formula; space group; theory; result; experimental value
Ca2InRuO6; C2/m; r2SCAN; "crystallographic density D_x 5.29 g/cc; E_hull (compound itself excluded from the hull) 28 meV atom⁻¹; cohesion energy 5.20 eV/atom"; -
NiVOF5; Pc, #7; r²SCANh; "E_g (r2SCANh) 2.21 eV; difference between the direct and fundamental band gaps (r2SCANh) 0.00 eV"; -
HfONH; Pnma, #62; r²SCAN+D4; volume 11 Å3/atom; -
As8P8Te4; P-1, #2; r2SCAN; enthalpy of formation 0.0 eV/atom; -
MnPdSb; P4/nmm, #129; r2SCAN; "largest site-resolved magnetic moment 4.19 μ_B; saturation magnetic polarisation J_s 0.85 T; unsigned degree of spin polarisation at E_F 30 %; energy change from FM to the most stable non-FM ordering 51 meV per magnetic atom"; "MnPdSb (C1b, F-43m): saturation moment per atom = 1.32 μB; MnPdSb (half-Heusler, F-43m): ordered moment = 3.95 μB (for Mn, spin moment only, XMCD sum rules)"
LiNdGeO4; Pbcn, #60; HSE06; enthalpy of formation -2.6 eV/atom; -
GdYZr3N5; R3m, #160; r2SCAN; enthalpy of formation -1.9 eV/atom; -
Pd6Ga2Si; P-62m, #189; PBE; enthalpy of formation -0.6 eV/atom; -
AgCrSbS4; Imma, #74; r2SCAN; volume 21 Å3/atom; -
pyrochlore Lu2Ge2O7; Fd-3m; HSE06; volume 11 Å3/atom; Lu2Ge2O7 (P41212): volume = 12.43 Å³/atom (diffraction)
MnPdAs; F-43m, #216; r²SCAN+rVV10; "crystallographic density D_x 7.48 g/cc; E_hull (compound itself excluded from the hull) 69 meV atom⁻¹; cohesion energy 4.05 eV/atom; total DOS at the Fermi energy 0.32 per eV per atom"; -
BaAg2Te2; Pnma, #62; r²SCAN+rVV10; enthalpy of formation -0.9 eV/atom; -
Bi2SeS2; R-3m, #166; r²SCAN+rVV10; net spin moment 0.0 μ_B/atom; -
Li3VS4; I-42m, #121; r2SCAN; "crystallographic density D_x 2.02 g/cc; E_hull (compound itself excluded from the hull) 17 meV atom⁻¹; cohesion energy 3.90 eV/atom"; -
Hf4NiPt; P4/nbm, #125; PBE; "shear modulus of elasticity 24 GPa; E-modulus 69 GPa"; -
Cs2Ga2GeAs4; C2/c, #15; r2SCAN; volume 30 Å3/atom; -
Mg2AsN3; Cmc21; HSE06; "calculated minimum direct energy gap 4.29 eV; crystallographic density D_x 3.85 g/cc; E_hull (compound itself excluded from the hull) -87 meV atom⁻¹"; -
Be6Si3N8; P-4m2; PBE; calculated E_g 3.3 eV; -
BaRh4B4; P42/n, #86; PBE; bulk modulus 179 GPa; -
NdAgTe2; P-3m1; r2SCAN; enthalpy of formation -1.1 eV/atom; -
MnCrI4; P2/c, #13; r²SCAN+U; volume 36 Å3/atom; -
KBe2ReN4; P3, #143; r²SCAN+rVV10; volume 16 Å3/atom; -
Li2TiO3; Imm2, #44; r2SCAN; "shear modulus of elasticity 87.5 GPa; E-modulus 210 GPa"; -
BaSiB2O6; Cc, #9; r2SCAN; volume 11 Å3/atom; -